DFT results

SnSi₂Ge₃ (#44), under biaxial strain of +2.4% in the (001) plane by HSE -> theoretical electronic band gap 0.6 eV
rutile TiO₂, +3.6% (001) biaxial strain, out-of-plane dimension fixed by HSE03 -> theoretical minimum direct band gap 3.052 eV [expt.: unstrained TiO2 (rutile, P42/mnm): smallest direct gap = 3.2 eV]
Ni₃GeSi (#63), [001]–[100] shear strain: +3% by DFT-LDA -> density of states within about 0.2 eV of the Fermi energy 0.403 states/eV per atom
MgZnO₂ (#8), +1.5% strain applied along the [100] axis by PBE0@PBE -> theoretical electronic band gap 4.3 eV [expt.: Mg0.5Zn0.5O (alloy): band gap = 4.5 eV (film, metastable solid solution)]
VO2(B) (C2/m), +1.6% biaxial strain in the (001) plane, other dimensions held by GGA-PBE -> density of states within about 0.4 eV of the Fermi energy 0.429 states/eV per atom, spin polarization near the Fermi level 95.20 %, maximum local spin moment 0.897 μB, mean in-plane stress σ∥ (positive = tensile) 6.518 GPa
Pb₃Zr₂S₇ (#139) by GGA-PBEsol (remark: doubtful: the gap is so narrow that the bands may be inverted) -> orientationally averaged effective hole mass (harmonic average) 0.874 mₑ
BaSrGe2S6 (P-6m2) by MACE-MPA-0 (machine-learned potential) -> lowest Γ-point phonon frequency excluding acoustic modes (imaginary reported as negative) -55.54 cm-1
NdSe (Fm-3m), on the lattice of NdTe by AM05+SOC -> net magnetic moment μ 1.9 Bohr magnetons per atom
AlGa₅P₆ (#8) by PET-MAD-S 1.6 (machine-learned potential) -> average volume per atom 20 Å^3/atom
PbZnSiS₄ (#160), at 6 GPa by DFT-LDA -> density of states within about 0.2 eV of the Fermi energy 0.276 states/eV per atom
CdBe₄Se₅ (#119) by GGA-PBEsol -> me* 0.34 mₑ
low cristobalite (SiO₂), under biaxial strain of +1% in the (110) plane by HSE -> theoretical electronic band gap 7.6 eV [expt.: unstrained SiO2 (phase not stated): band gap = 8.8 eV]
MoO₂ (#141) by SCAN (remark: doubtful: it includes the strain energy of another functional's geometry) -> ΔHf -1.9 eV/atom [expt.: MoO2 (P21/c): formation enthalpy = -587.9 kJ/mol (298 K, Kubaschewski thermochemical tables)]
Sn₂SSe (#31) by r²SCAN (remark: doubtful: it includes the strain energy of another functional's geometry) -> ΔHf -0.5 eV/atom
LiLa2TaO6 (P21/c), +1% biaxial strain in the (001) plane by GGA-PBEsol -> average volume per atom 13 Å^3/atom
face-centered tetragonal In, at 4 GPa by PET-OMat-S (machine-learned potential) -> average volume per atom 25 Å^3/atom [expt.: In (I4/mmm) at ambient pressure: volume = 26.14 Å³/atom (diffraction)]
Sc₃FeC₄ (#71) by MACE-MPA-0 (machine-learned potential) -> average volume per atom 11 Å^3/atom [expt.: volume = 11.16 Å³/atom (293 K, diffraction)]
TiWAl₁₀ (#149) by EAM (force field) -> lowest Γ-point phonon frequency excluding acoustic modes (imaginary reported as negative) 52.52 cm-1
ZrNbN₂ (#123) by WC -> theoretical electronic band gap 0.0 eV
α-PbO2-type SnO₂ (#60) by GGA-PBE -> theoretical minimum direct band gap 1.110 eV [expt.: SnO2 (Pbcn): band gap = 3.74 eV (film, optical transmission)]
AlGaO₃ (#161), +3.6% (0001) biaxial strain, out-of-plane dimension fixed by SevenNet-l3i5 (machine-learned potential) -> strain energy 38.63 meV atom⁻¹, mean in-plane stress σ∥ (positive = tensile) 17.07 GPa
Mg2Pb (Fm-3m), +0.75% biaxial strain in the (001) plane by PET-OMat-S (machine-learned potential) -> strain energy 0.576 meV atom⁻¹, mean in-plane stress σ∥ (positive = tensile) 0.464 GPa
Pd₆GeSi₂ (#174), under biaxial strain of -1.5% in the (0001) plane by GGA-PBEsol (remark: doubtful: the k-mesh, or the interpolation on it, may be too coarse) -> density of states within about 0.2 eV of the Fermi energy 0.217 states/eV per atom
Pt₃NiGe₂Si₂ (#6) by DFT-LDA -> density of states within about 0.2 eV of the Fermi energy 0.272 states/eV per atom
Co₂Ni₂GeSi₃ (#6), under biaxial strain of +0.8% in the (001) plane by r²SCAN -> density of states within about 0.2 eV of the Fermi energy 0.342 states/eV per atom
Zr4WC5 (R-3m) by GGA-PBEsol -> average volume per atom 12 Å^3/atom
BAlN₂ (#115) by DFT-LDA (remark: doubtful) -> orientationally averaged effective hole mass (harmonic average) 0.753 mₑ
LuNi₅ (#191), [0001]–[112̄0] shear strain: +2.25% by GGA-PBE -> net magnetic moment μ 0.3 Bohr magnetons per atom
Zr₂TaNbSi₄ (#10), under biaxial strain of +2% in the (100) plane by r²SCAN -> first-shell Si bond distance (max.) 2.701 Å, strain perpendicular to the (100) plane -2.730 %
W2SeTe3 (P3m1), -1.6% biaxial strain in the (0001) plane by GW (G0W0 from LDA) -> theoretical electronic band gap 1.0 eV
Pd₃Fe (#225) by MACE-MPA-0 (machine-learned potential) -> ΔE relative to Pm3̄m 87.59 meV atom⁻¹
hcp Hf by PBEsol+U -> density of states within about 0.2 eV of the Fermi energy 0.821 states/eV per atom, average Fermi velocity 3.508 10⁵ m/s